Calculated properties

We ran HSE06 on anatase hafnium dioxide and found that its computed electronic band gap is 6.13 eV. Experimentally, HfO2 (phase not stated) has a band gap of 5.9 eV.
When CuPaCl6 (space group R-3) is calculated with PBEsol, the ε(0) is 9.7.
We ran r2SCAN on SrZnO2 (space group P4/mmm) and found that its volume per atom is 13.8 A^3/atom. When SrZnO2 (Pnma) is measured, the volume is 13.90 Å³/atom (diffraction).
We ran r2SCAN on cubic BAs (space group F-43m) and found that its high-frequency dielectric constant is 9.32, its minimum optical phonon frequency at q = 0 is 698 1/cm, its maximum zone-center phonon frequency with LO-TO splitting is 700 1/cm and its 1/ε_∞ − 1/ε_0 is 0.0006.
When lithium metaborate (space group #167) is calculated with r2SCAN, the density ρ is 2.28 g cm⁻³ and the cohesive energy of the solid is 5.81 eV atom⁻¹. When LiBO2 (phase not stated) is measured, the density is 2.18 g/cm³ (298 K, monoclinic).
When petzite Ag3AuTe2 is calculated with r²SCAN+rVV10 with independent particles and HSE06's gap, at long wavelengths, the Δn(ω→0) in the IPA is 0.000.
When In2TaIF6 (space group P-3) is calculated with r²SCAN+rVV10, the enthalpy of formation is -2.58 eV atom⁻¹.
We ran Boltzmann equation in PET-MAD, on a structure that the potential relaxed and DFT didn't on YScS3 (yttrium scandium sulfide) (space group #62) (temperature: 300) and found that its mean lattice thermal conductivity κ_L at 300 K (BTE, machine learning potential) is 2.20 W m⁻¹ K⁻¹, its κ_ph at 300 K along the most thermally conductive direction, from the BTE using a machine learning potential (MLP) is 2.25 W m⁻¹ K⁻¹, its κ_L along the lowest-κ direction at 300 K (MLIP, BTE) is 2.12 W m⁻¹ K⁻¹, its ratio of largest to smallest principal lattice thermal conductivity at 300 K from the phonon Boltzmann equation with a machine-learnt potential is 1.06, its MLIP-BTE average κ_lat at 300 K with no isotope scattering is 2.21 W m⁻¹ K⁻¹ and its avg. phonon linewidth/frequency (300 K, BTE, ML potential) is 2.6 %.
When AgHg2SbF6 (space group P-31m) is calculated with r²SCAN+rVV10, the density ρ is 7.93 g cm⁻³, the energy above the convex hull of competing phases is 16 meV per atom, the cohesive energy of the solid is 3.10 eV atom⁻¹ and the Fermi-level density of states is 0.08 per eV per atom.
When Mg2NbB4 (space group Immm) is calculated with r2SCAN, the enthalpy of formation is -0.33 eV atom⁻¹.
We ran r2SCAN on Ba2HfTiO6 (space group Amm2) and found that its high-frequency dielectric constant is 4.65, its minimum optical phonon frequency at q = 0 is 95 1/cm, its maximum zone-center phonon frequency with LO-TO splitting is 716 1/cm and its mean wavenumber of the polar vibrational modes is 182 1/cm.
When Li6BeO4 (space group Pban) is calculated with HSE06, the computed electronic band gap is 7.20 eV.